Simulation summary

intermetallic RuNi2Cu3 (space group No. 6), under biaxial strain of +2% in the (010) plane / optPBE-vdW / theoretical bandgap 0.0 eV
InAlAsSb (space group Pmmn) / HSEsol / theoretical bandgap 0.0 eV
hafnium germanide Hf2Ge (space group No. 140), +1.5% axial strain in the [001] direction / HSE06 / theoretical bandgap 0.0 eV [experimental value: unstrained Hf2Ge (I4/mcm): band gap 0 eV (metallic, no gap)]
intermetallic Fe3CoPdCu (space group No. 156) / MS-PBEl / theoretical bandgap 0.0 eV
Ti2Nb2C3 (space group C2/m) / GAM / theoretical bandgap 0.0 eV
rock-salt YSe, +1.6% strain along [001], no Poisson relaxation / M06-SX / theoretical bandgap 0.0 eV [experimental value: unstrained YSe (Fm-3m): band gap 0 eV (a metal, no gap)]
tungsten arsenide W5As4 (space group No. 87) / AM05 / theoretical bandgap 0.0 eV
anatase-type ZrO2 / LDA / theoretical bandgap 3.8 eV [experimental value: ZrO2 (phase not stated): band gap 5.8 eV (indirect)]
La4PtSeS2 (space group Imma), Imma order with 46% unlike pairs / HISS+SOC / theoretical bandgap 0.0 eV
Ba2Li2STeF2 (space group No. 99) / MN15 / theoretical bandgap 4.6 eV
TiMoS2Te2 (space group P3m1) / HSE06+D3(BJ) / theoretical bandgap 0.3 eV
CrMoCN (space group P3m1) / r2SCAN+rVV10 / theoretical bandgap 0.0 eV
lithium actinium iron hydride LiAcFeH6 (space group No. 156), -1.5% axial strain in the [0001] direction / B3LYP / theoretical bandgap 3.1 eV
neptunium silicide NpSi2 (space group No. 15) / HSE06 / theoretical bandgap 0.0 eV
CI4 (space group No. 121), +1.6% axial strain in the [110] direction / r2SCAN+D4 / theoretical bandgap 1.3 eV
yttrium oxide Y2O (space group No. 164), constrained to the Sc2O lattice / HSE12s / theoretical bandgap 0.0 eV